L12 Cu3Al
functional: r²SCAN
cell volume per atom: 12 A^3/atom

Sm2Ti2O5S2 (space group I4/mmm)
functional: r2SCAN+rVV10
cell volume per atom: 15 A^3/atom
observed: volume 15.22 Å³/atom (diffraction)